In the lab, CsGeB3O7 (Pna21) shows a = 9.542, b = 9.823, c = 7.009 Å (293 K, diffraction, on the paper's own axes). Within LDA, CsGeB3O7 (Pna21) is found to have a cell length a of 9.413 Å, a unit-cell edge length b of 9.487 Å and a c of 6.955 Å. szomolnokite (FeSO<sub>4</sub>·H<sub>2</sub>O) (C2/c) was studied in MS2, where its local spin moment on Fe equals 3.38 Bohr magnetons. Measurements on FeSi2 (Cmce) find a volume of 12.54 Å³/atom (diffraction). Within r²SCAN+D3, β-iron disilicide is found to have a cell volume per atom of 12 Å³/atom. Measurements on TmNi2B2C (phase not stated) find a Debye temperature of 320 K (1.5 to 400 K, calorimetric, specific heat). thulium nickel borocarbide (I4/mmm) was studied in BLYP, where its longitudinal velocity of sound equals 5.71 km s⁻¹, its transverse sound velocity v<sub>t</sub> equals 2.91 km s⁻¹ and its T<sub>D</sub> equals 432 K. In experiments on CdTeO3 (Pnma), the volume is 14.95 Å³/atom (293 K, diffraction). Within optB86b-vdW, beta-cadmium tellurite is found to have a cell volume per atom of 15 Å³/atom. 1T-zirconium disulfide (P-3m1) was studied in r²SCANh, where its ω<sub>max</sub>(Γ) with LO-TO splitting equals 355 cm^-1. In experiments on PtS (P42/mmc), the formation enthalpy is -81.6 kJ/mol (cooperite). Within r2SCAN, cooperite (platinum(II) sulfide) is found to have an enthalpy of formation of -0.5 eV/atom. Experiment gives CaMgSi2O6 (C2/c) a bulk modulus of 113 GPa (clinopyroxene, elasticity measurement). Within r²SCANh, Reuss's bound, as under hydrostatic pressure, diopside (calcium magnesium metasilicate) (C2/c) is found to have an incompressibility of 114 GPa. Experimentally, HgSO4 (Pmn21) has a volume of 12.59 Å³/atom (diffraction). Within LDA, mercuric sulfate (Pmn2<sub>1</sub>) is found to have a cell volume per atom of 12 Å³/atom. CsYHgSe3 (Cmcm) was studied in revPBE, where its enthalpy of formation equals -1.2 eV/atom. Within r2SCAN, ilmenite iron(II) titanate (R-3) is found to have a total magnetic moment per atom of 0.8 μB/atom. LiNaHSiB<sub>3</sub>O<sub>8</sub> (P2<sub>1</sub>/c) was studied in PBE0, where its cell length a equals 6.777 Å, its unit-cell edge length b equals 13.850 Å, its c equals 7.726 Å and its interaxial angle β equals 124.39 deg.